* AlSc2Ga3N6 (No. 156), -1% strain applied along the [0001] axis: DFT-PBEsol volume 9.8 Å³/atom
* LaLuSc2O6 (No. 164), +1% isotropic strain within the (0001) plane: DFT (r2SCAN) volume 14.3 Å³/atom
* TiWO5 (Pmn21): DFT-PBE volume 13.5 Å³/atom
* LiMo3S6 (P-3m1): GFN1-xTB (tight binding) volume 16.2 Å³/atom
* Mg4CdZnO6 (No. 10), at a pressure of 8 GPa: SevenNet-0+D3(BJ) (machine-learned potential) volume 9.7 Å³/atom
* La2Ag3Cu3Al4 (No. 38): MACE-MPA-0 (machine-learned potential) volume 19.0 Å³/atom
* Cd2SeTe (No. 160), -1% isotropic strain within the (0001) plane: Stillinger-Weber (force field) volume 30.3 Å³/atom
* Ga6Al2NAs7 (No. 156): MACE-MPA-0 (machine-learned potential) volume 22.1 Å³/atom
* tetragonal BaTiO3: DFT-PBEsol volume 12.7 Å³/atom; vs observed: volume 12.86 Å³/atom (diffraction)
* CdHgSeTe (No. 25), -2% isotropic strain within the (001) plane: PBEsol+SOC volume 31.0 Å³/atom
* α-MgH2: DFT-PBE volume 10.3 Å³/atom; vs observed: volume 10.27 Å³/atom (diffraction)
* filled skutterudite PrFe4P12: DFT-PBE volume 14.0 Å³/atom; vs observed: volume 14.03 Å³/atom (diffraction)
* Mg2PbSi (No. 194): revPBE volume 26.2 Å³/atom
* Gd6Ni13Cd4 (No. 229): PBE+U volume 17.1 Å³/atom
* Cs2AuInCl6 (Pmn21): DFT-PBE volume 33.5 Å³/atom
* alpha-Fe: DFT-PBE volume 11.3 Å³/atom; vs observed: volume 11.78 Å³/atom (298 K, diffraction)